[r2SCAN+D3(BJ)] MgBeC in F-43m: volume = 10 Å³/atom
[PET-OMat-S (machine-learned potential)] GaAl4N5 in I4/m: volume = 9 Å³/atom
[HSE06] CaIrZn2 in Cmcm: volume = 20 Å³/atom
[r2SCAN+D3(BJ)-ATM] Sc3P2 in Pnma: volume = 19 Å³/atom
[PBEsol] K4SnPbSe2Te2 in Pm: volume = 39 Å³/atom
[PBEsol] La4YCu5 in P4/mmm: volume = 22 Å³/atom
[r2SCAN] CsKTl2Se4 in I422: volume = 33 Å³/atom
[Stillinger-Weber (force field)] CdZnSe2 in Pmn21: volume = 25 Å³/atom
[PBEsol] RbI2 in I4/mmm: volume = 48 Å³/atom
[MACE-MPA-0 (machine-learned potential)] BaSrMgIn in F-43m: volume = 37 Å³/atom
[r2SCAN] Mg2Hg3Te5 in F222: volume = 35 Å³/atom
[PBEsol] Zr6PdTe2 in P-62m: volume = 21 Å³/atom
[MACE-MPA-0 (machine-learned potential)] Ac4O4BrCl3 in I4mm: volume = 22 Å³/atom
[r2SCAN+SOC] PtPb2 in I4/mcm: volume = 24 Å³/atom
[HSE06] Mg2Cd2S3Se in Cm: volume = 25 Å³/atom
[r2SCAN] V6Pd3Ni2Ag in C2/m: volume = 13 Å³/atom
[PBEsol] Mg4PtCu in I422: volume = 18 Å³/atom
[PBEsol] UGe3 in Pm-3m: volume = 18 Å³/atom; vs measured: volume = 18.60 Å³/atom (diffraction)
[r2SCAN] Cs3Na3As2 in R-3m: volume = 41 Å³/atom
[MACE-MPA-0+D3(BJ) (machine-learned potential)] BiSb3Se4Cl4 in Cm: volume = 29 Å³/atom
[PET-OMAD-S (machine-learned potential)] GaAlBAs3 in Imm2: volume = 19 Å³/atom
[r2SCAN] ZrTa2MoSi2 in Fmm2: volume = 16 Å³/atom
[PBEsol] CsReF6 in R-3: volume = 19 Å³/atom; vs measured: volume = 18.11 Å³/atom (diffraction)
[PBEsol] TiVO4 in P21/m: volume = 16 Å³/atom
[r2SCAN+rVV10] Sr5Ca in Pmmn: volume = 53 Å³/atom
[PET-OMAD-S (machine-learned potential)] tolovkite (IrSbS) in P213: volume = 18 Å³/atom; vs measured: IrSbS (Pca21): volume = 18.23 Å³/atom (diffraction)
[vdW-DF2] AgZnGaS3 in P1: volume = 23 Å³/atom
[PET-MAD-S 1.6 (machine-learned potential)] K2PtSb2 in Cmcm: volume = 33 Å³/atom
[PET-MAD-S 1.6 (machine-learned potential)] Y2PdGe in P21/m: volume = 23 Å³/atom
[HSE06] K4IBrCl2F4 in Amm2: volume = 25 Å³/atom
[LDA] Mo3S4Te2 in Cm: volume = 19 Å³/atom
[r2SCAN+D3(BJ)] Al3PAs2 in P63mc: volume = 22 Å³/atom